Boltzmann equation in r2SCAN, with Si's mass set to 74 run on Zn2SnSiP4 (I-4), temperature: 300, mass of: Si, mass: 74.0 finished: κl,avg (300 K, BTE, r2SCAN, mass of one element modified) = 32.06 W/(m·K), lattice thermal conductivity along the most conductive direction at room temperature (BTE, r2SCAN, atomic mass of one element changed) = 32.69 W/(m·K), minimum over directions of the lattice thermal conductivity κl at room temperature from r2SCAN Boltzmann transport with mass substitution on one element = 30.79 W/(m·K), r2SCAN-BTE phonon thermal conductivity anisotropy factor (highest/lowest direction) at room temperature after changing the atomic mass of one element = 1.06, isotopically pure average lattice thermal conductivity at room temperature (r2SCAN, BTE, one element's mass changed) = 34.27 W/(m·K), mean relative phonon linewidth at room temperature (BTE, r2SCAN, one element's mass changed) = 0.79 %
Boltzmann equation in r2SCAN+U run on PbCoGeO4 (P2_1, monoclinic), temperature: 300 finished: r2SCAN+U average phonon linewidth-to-frequency ratio at room temperature = 4.2 %, r2SCAN+U coherence fraction κC/(κP + κC) at room temperature = 34 %
r2SCAN with the coupling to phonons run on MgNbB4 (Immm, orthorhombic), spin-orbit: if heavy finished: Sommerfeld coefficient γ (r2SCAN, SOC-corrected where applicable) = 3.46 mJ/(mol K²)
DFT-r2SCAN run on CuAl2-type iron digermanide finished: calculated energy band gap = 0.0 eV; vs lab value: band gap = 0 eV (metallic, no gap)